| Crystal | Space group | System | experiment | Method | Remark | Result |
|---|---|---|---|---|---|---|
| triclinic In6GaSb7 | P1 | point defect O_{i}^×, 28 atoms/cell | - | HSE06 | - | theoretical maximum gap around the Fermi energy 0.459 eV; theoretical gap between the highest occupied and lowest unoccupied levels 0.459 eV |
| beta-ZnMoO4 | - | - | band gap = 3.22 eV (wolframite) | HSE06 | - | theoretical maximum gap around the Fermi energy 3.559 eV; theoretical gap between the highest occupied and lowest unoccupied levels 3.559 eV |
| In3GaP4 | R3m | neutral Ga vacancy (site 1 of 2), 48-atom cell | In0.75Ga0.25P (P63mc): band gap = 1.6 eV (nanostructure, 10 K, photoluminescence assigned to band-to-band emission) | PBEsol+D3 | - | theoretical maximum gap around the Fermi energy 0.278 eV; theoretical gap between the highest occupied and lowest unoccupied levels 0.000 eV |
| orthorhombic Pb3O4 | Pbam | point defect Mn_{Pb} (site 2 of 2), substitution level 1/12 | undoped Pb3O4 (red lead, P42/mbc): band gap = 2.14 eV | HSE06 | doubtful: the moment doesn't fit the electron count, so bands are partly filled on this k-mesh | theoretical maximum gap around the Fermi energy 1.361 eV; theoretical gap between the highest occupied and lowest unoccupied levels 0.000 eV; net μ_spin per cell 4 μB; maximum spin magnetic moment on a single atom 3.689 μB |